Simulation summary

With HSE06 hybrid DFT, we obtain for KSrMgF5 [P4/nmm] a calculated min. direct gap of 8.55 eV.
Calculations on orthorhombic Li3MnFe2F12 [Imm2, orthorhombic] with r2SCAN+U yield a density of 3.54 g/cm^3 and a decomposition energy (negative if stable) of 9 meV atom⁻¹.
Calculations on tetragonal La2CrO6 [I-42m, tetragonal] with HSE06 hybrid DFT yield a calculated min. direct gap of 3.90 eV. In the lab, La2CrO6 (C2/c) shows a band gap of 2.39 eV (powder, diffuse reflectance absorption edge).
Calculations on Rb4TiSe4 [P-421c] (no spin) with DFT (PBE) yield a ΔH_f of -1.22 eV atom⁻¹.